Computed values

According to HSE, Zr2N in I41/amd, #141 (ε_biax = +1.5% in the (001) plane) has a theoretical E_g of 0.00 eV.

At the GW (G0W0 from HSE06) level, TeO3 (tellurium(VI) oxide) in R-3c, #167 (-4.5% biaxial (11-20) strain at constant perpendicular cell length) shows a theoretical E_g of 4.61 eV. Measurements on unstrained TeO3 (VF3-type rhombohedral (phase I, beta-TeO3), R-3c) find a band gap of 3.25 eV (powder).

According to HSE, PbCdSn2Sb4 in I-4, #82 (ε_biax = -0.8% in the (001) plane) has a theoretical E_g of 0.00 eV.

At the DSH level, NaLiZnO2 in P3m1, #156 shows a theoretical E_g of 4.90 eV.

At the HISS level, Ag2GeSn in P4/mmm shows a theoretical E_g of 0.00 eV.

According to HSE, TiZr2Al in I4/mmm, #139 (in the ScZr2Al lattice) has a theoretical E_g of 0.00 eV.

At the HSE level, Sn5SSeTe3 in Cm (on the lattice of Ge5SSeTe3) shows a theoretical E_g of 0.00 eV.

According to r²SCAN, PdNiGa in P4/nmm has a theoretical E_g of 0.00 eV.

According to HSE12s, CdI2-type vanadium(IV) telluride (ε_biax = -4.5% in the (0001) plane) has a theoretical E_g of 0.00 eV.

According to DFT-LDA, ordered Ga0.5Al0.5BN2 in Amm2, #38 has a theoretical E_g of 3.09 eV.

According to revPBE0, ordered In0.25Ga0.75N in Pm, #6 has a theoretical E_g of 2.95 eV. Measurements on In0.25Ga0.75N (alloy, P63mc) find a band gap of 2.55 eV (film, 105 nm, 295 K, optical transmission).

According to r²SCAN, Nb2AlSiGe in Imm2, #44 has a theoretical E_g of 0.00 eV.

According to GGA-PBEsol, CdZn2S2Se in C222, #21 has a theoretical E_g of 0.81 eV.

According to B1WC, HfSe2 (hafnium(IV) selenide) in P21/c, #14 has a theoretical E_g of 1.36 eV. In experiments on HfSe2 (phase not stated), the band gap is 1.13 eV (indirect, bulk).

According to HSE, CdP2 in I4122 has a theoretical E_g of 1.37 eV. Experiment gives CdP2 (phase not stated) a band gap of 1.93 eV (approximate).

At the GGA-PBEsol level, PbCl2 in P21/m (+1% biaxial strain in the (100) plane) shows a theoretical E_g of 3.28 eV. Experimentally, unstrained PbCl2 (orthorhombic, Pnma) has a band gap of 4.86 eV (5 K, from n=1 and n=2 excitons, assumed hydrogenic, exciton series).

According to mBEEF, HfPt2Ga in P63/mmc, #194 has a theoretical E_g of 0.00 eV.

According to TASK, BeZn2Te3 in Imm2, #44 has a theoretical E_g of 3.06 eV.

According to r²SCAN, CsRb2KH4 in P4/mmm (-4.5% biaxial strain in the (001) plane, other dimensions held) has a theoretical E_g of 2.48 eV.

At the DD-r2SCANH level, C2F6S in P21/m (at 4 GPa) shows a theoretical E_g of 9.48 eV.

At the BEEF-vdW level, PtPdAgIn in Cmm2 shows a theoretical E_g of 0.00 eV.

At the r²SCAN level, SrAl2Te4 in P4/nbm, #125 (ε_biax = -1% in the (110) plane) shows a theoretical E_g of 1.86 eV.

According to GGA-PBEsol, PtRh3 in Cmmm has a theoretical E_g of 0.00 eV.

According to HSE06+D3(BJ), 2H-WS2 in P63/mmc (+2.4% shear strain between [0001] and [11-20]) has a theoretical E_g of 1.56 eV. Experiment gives unstrained WS2 (P63/mmc) a band gap of 1.4 eV (bulk, indirect).